Simulation summary

| Compound | Symmetry | Case | Method | Remark | Result | observed |
|---|---|---|---|---|---|---|
| titanium gallium carbide (Ti3GaC) | Pm-3m | neutral Ga self-interstitial, 40 atoms/cell | HSE06 | - | DOS within ~0.4 eV of EF 0.483 states/eV per atom | - |
| intermetallic Ru2RhNi2Al5 | P4mm | neutral Ru vacancy (14-fold site), 40 atoms/cell | r2SCAN-L | - | DOS within ~0.4 eV of EF 0.415 states/eV per atom | - |
| Au | Fm-3m | Ag substituting for Au, 12.5% Ag | r2SCAN | - | DOS within ~0.4 eV of EF 0.293 states/eV per atom | - |
| CoIrF6 | R-3 | - | PBEsol | - | DOS within ~0.4 eV of EF 0.776 states/eV per atom; spin polarization ratio near the Fermi energy -55.87 %; largest single-site spin moment (m_max) 2.743 μB | - |
| intermetallic IrAl3 | P63/mmc | Pb at the Al position (3-fold site), 4.17% Pb doping | HISS | - | DOS within ~0.4 eV of EF 0.097 states/eV per atom | - |
| intermetallic LaPt | Cmcm | neutral Pt vacancy, 24 atoms/cell | OFR2 | - | DOS within ~0.4 eV of EF 0.759 states/eV per atom | - |
| Hf2GaBi3 | P-4m2 | neutral O interstitial, 24-atom cell | HSEsol | - | DOS within ~0.4 eV of EF 0.361 states/eV per atom | - |
| Ti2AlC MAX phase | P63/mmc | Ir substituting for Al, 25% Ir | HSE06 | - | DOS within ~0.4 eV of EF 0.332 states/eV per atom | - |
| gold bismuth arsenide (AuBiAs) | P213 | - | OFR2 | - | DOS within ~0.4 eV of EF 0.440 states/eV per atom | - |
| VSnS2Se2 | Pm | - | PBEsol+SOC | - | DOS within ~0.4 eV of EF 0.545 states/eV per atom; largest single-site spin moment (m_max) 0.956 μB; maximum on-site orbital magnetic moment (absolute value) 0.021 μB | - |
| lanthanum silver antimonide (La5Ag2Sb) | I4/mcm | Mg at the Ag position, 1 in every 8 substituted | HSE12 | - | DOS within ~0.4 eV of EF 0.796 states/eV per atom | - |
| intermetallic NiAgAl2 | P4/mmm | neutral Ni on the Al site, 32 atoms/cell | SOGGA | - | DOS within ~0.4 eV of EF 0.337 states/eV per atom | - |
| Co2B (dicobalt boride) | I4/mcm | - | HISS | - | DOS within ~0.4 eV of EF 0.204 states/eV per atom; spin polarization ratio near the Fermi energy -27.54 %; largest single-site spin moment (m_max) 1.658 μB | ordered moment = 0.8 μB (tetragonal CuAl2-type, for Co) |
| nickel aluminum germanide (Ni4AlGe) | Pmc21 | neutral Ge vacancy, 24 atoms/cell | r2SCAN | - | DOS within ~0.4 eV of EF 0.679 states/eV per atom | - |
| hafnium telluride (Hf5Te4) | I4/m | Y at the Hf position (12-fold site), 6.67% Y doping | PBEsol | - | DOS within ~0.4 eV of EF 0.575 states/eV per atom | - |
| intermetallic Ir2ZnAl | P4/mmm | - | WC | - | DOS within ~0.4 eV of EF 0.358 states/eV per atom | - |
| calcium iron cobalt carbide (CaFeCoC2) | I-4m2 | B at the C position, 25% B doping | WC | - | DOS within ~0.4 eV of EF 0.383 states/eV per atom | - |
| Nb2MoVS8 | P-6m2 | Sb substituting for S (site 1 of 4), 3.12% Sb | LDA | - | DOS within ~0.4 eV of EF 0.510 states/eV per atom; spin polarization ratio near the Fermi energy -5.42 %; net spin magnetisation per cell 2.94 μB; largest single-site spin moment (m_max) 0.700 μB | - |
| Hf2ZrC3 | P-1 | W substituting for Zr, 1 in 4 | HSE06 | - | DOS within ~0.4 eV of EF 0.140 states/eV per atom | - |
| intermetallic Ta2Rh2GaAl | Amm2 | - | r2SCAN | - | DOS within ~0.4 eV of EF 0.477 states/eV per atom | - |
| SrCuP | P-6m2 | neutral Cu-on-P antisite, 24-atom cell | PBEsol | - | DOS within ~0.4 eV of EF 0.355 states/eV per atom | - |
| anti-ThCr2Si2-type BiLa2O2 | - | B at the O position, 25% B doping | LDA | - | DOS within ~0.4 eV of EF 0.321 states/eV per atom | - |
| intermetallic TiW7 | Im-3m | - | r2SCAN | - | DOS within ~0.4 eV of EF 0.431 states/eV per atom | - |
| calcium magnesium titanium oxide (CaMgTi4O8) | Amm2 | - | PBEsol | doubtful: the average over energy may be far from the value at the Fermi level itself, and can even change the other way | DOS within ~0.4 eV of EF 0.421 states/eV per atom | - |
| intermetallic IrRh7 | Fm-3m | - | r2SCAN+D3(BJ) | - | DOS within ~0.4 eV of EF 1.257 states/eV per atom | - |
| Ag2ZnGeTe4 | I-42m | I substituting for Te, 1 in 16 | r2SCAN | - | DOS within ~0.4 eV of EF 0.183 states/eV per atom | - |
| VRuCoSi3 | R3m | neutral H interstitial, 24-atom cell | OFR2 | - | DOS within ~0.4 eV of EF 0.521 states/eV per atom | - |
| intermetallic HfCr3 | C2/m | Sc at the Hf position (16-fold site), 1 in every 9 substituted | mBEEF | - | DOS within ~0.4 eV of EF 0.820 states/eV per atom | - |
| intermetallic VAl12 | Im-3 | - | HSE06 | - | DOS within ~0.4 eV of EF 0.417 states/eV per atom | - |
| hafnium zirconium tantalum sulfide (Hf2ZrTaS8) | Cm | Se at the S position (site 6 of 8), 1 in every 16 substituted | optB88-vdW | - | DOS within ~0.4 eV of EF 0.288 states/eV per atom | - |
| S4SbSc6 | P21/m | Pb at the Sb position, 1 in every 4 substituted | r2SCAN+SOC | - | DOS within ~0.4 eV of EF 0.579 states/eV per atom | - |
| intermetallic LaRhPd2Al4 | R-3m | neutral Pd on the Rh site, 32 atoms/cell | r2SCAN+SOC | - | DOS within ~0.4 eV of EF 0.453 states/eV per atom | - |